[DFT (LDA)] ordered AlP₀.₄As₀.₆(100) surface (space group C2), 8.8 Å film: E_vac − E_VBM = 5.0 eV
[DFT-HSE06] W₃Nb₅ (space group P4/mmm), point defect V_W× (site 1 of 2), 32-atom cell, Nb-rich (remark: doubtful: it includes the strain energy of another functional's geometry): ΔE_f = 2.8 eV
[rVV10] GaIn₇Se₅S₃ (space group P3m1), point defect Cl_S (site 3 of 3), 1 in 12 (remark: doubtful: the moment doesn't fit the electron count, so bands are partly filled on this k-mesh): total spin moment per cell = 0.556 μB, maximum site-projected spin moment = 0.061 μB
[DFT-HSE06] Mg2SiO4 (space group Fddd), (010) surface, 9.3 Å film: E_vac − E_CBM = 3.1 eV
[DFT-HSE06] Co2CuAl3 (space group P4/mmm), (101) surface, 8.1 Å film (remark: doubtful: the cells may be in different spin or electronic states, so their differences needn't come from the stated change): electron work function = 4.3 eV
[DFT-PBEsol] NiPt₆Mn₂(001) surface (space group Fmmm), 11.6 Å film (remark: not the ground state): net spin moment = 0.9 μB per atom
[PET-OMAD-S (machine-learned potential)] CuCa₄ (space group Pm3̄m), point defect Pd_Cu, 1 in 8: energy of substitution = -1.4 eV
[DFT-HSE06] AuYSi (space group P6₃mc), point defect V_Si×, 24-atom cell, from the pure elements (remark: doubtful: it includes the strain energy of another functional's geometry): ΔE_f = 2.1 eV
[OFR2] Ir₇Ta (space group Fm3̄m): mean density of states in a window of roughly ±0.4 eV centred on E_F = 0.750 states/eV per atom
[DFT-r2SCAN] Fe₄TaHf (space group F4̄3m), point defect V_Hf×, 24-atom cell, from the pure elements: ΔE_f = 3.8 eV
[DFT-PBEsol] GaPtSi, thin film exposing the (101) face, about 10 Å thick (on the ordered crystal's own axes), with In for the outermost Ga: mean nearest-neighbour (NN) spacing = 2.487 Å, thickness between the outermost atoms = 9.121 Å, d_NN between a substituted site and the rest of the film = 2.729 Å
[DFT-PBEsol] PdNF (space group P1̄), point defect V_Pd×, 36-atom cell: mean density of states in a window of roughly ±0.4 eV centred on E_F = 0.252 states/eV per atom
[OFR2] SnNbZr (space group I4/mmm), point defect Sb_Sn, 1 in 10: mean density of states in a window of roughly ±0.4 eV centred on E_F = 0.561 states/eV per atom
[DFT (LDA)] Pd₄ScBa₂Sb₃ (space group P4̄m2), point defect Bi_Sb (5-fold site), 6.67% Bi: mean density of states in a window of roughly ±0.4 eV centred on E_F = 0.563 states/eV per atom
[PET-MAD-S 1.6 (machine-learned potential)] ordered Sn₀.₁₂₅Ge₀.₆₈₇₅Si₀.₁₈₇₅ (space group Pm): bulk elastic modulus = 62 GPa
[N12] Zr3SSe5 (space group P3m1), neutral S vacancy, 36-atom cell, from the pure elements (remark: doubtful: it includes the strain energy of another functional's geometry): ΔE_f = 3.6 eV
[DFT-r2SCAN] Y5CN4 (space group R-3m), neutral C interstitial, 30-atom cell: maximum host-atom displacement = 0.409 Å
[DD-RSH-CAM] chalcopyrite CuAlS2 (space group I-42d), Hg substituting for Cu, 6.25% Hg: theoretical largest energy gap near the Fermi level = 2.305 eV, theoretical energy gap between occupied and unoccupied states = 0.944 eV, total spin moment per cell = 1 μB, maximum site-projected spin moment = 0.257 μB; vs expt.: undoped CuAlS2 (I-42d): band gap 3.5 eV (optical absorption and thermoreflectance)
[SCAN+rVV10] delta′-dititanium nitride, point defect La_Ti, 1 in 20: mean density of states in a window of roughly ±0.4 eV centred on E_F = 0.537 states/eV per atom
[DFT-HSE06] Al₃In₂PAs₄(010) surface (space group Cm), 8.2 Å film: surface formation energy = 0.7 J m-2
[r²SCAN+rVV10] ZrBr2Cl (space group Amm2), neutral Br vacancy (site 2 of 3), 32-atom cell, from the pure elements (remark: doubtful: it includes the strain energy of another functional's geometry): ΔE_f = 4.2 eV
[HISS] PdSi₂P₃ (space group Imm2): mean density of states in a window of roughly ±0.4 eV centred on E_F = 0.085 states/eV per atom
[DFT-r2SCAN] NbTiGe (space group I4/mmm), point defect Sn_Nb, 1 in 10: unit-cell edge length c = 14.32 Å, average distance from the dopant site to its 12 nearest neighbors = 2.908 Å, relative change in volume per atom = 1.135 %
[HISS] In3GaTe4 (space group R-3m), (11-20) surface, 4.3 Å film (remark: doubtful: it includes the strain energy of another functional's geometry): surface formation energy = 0.1 J m-2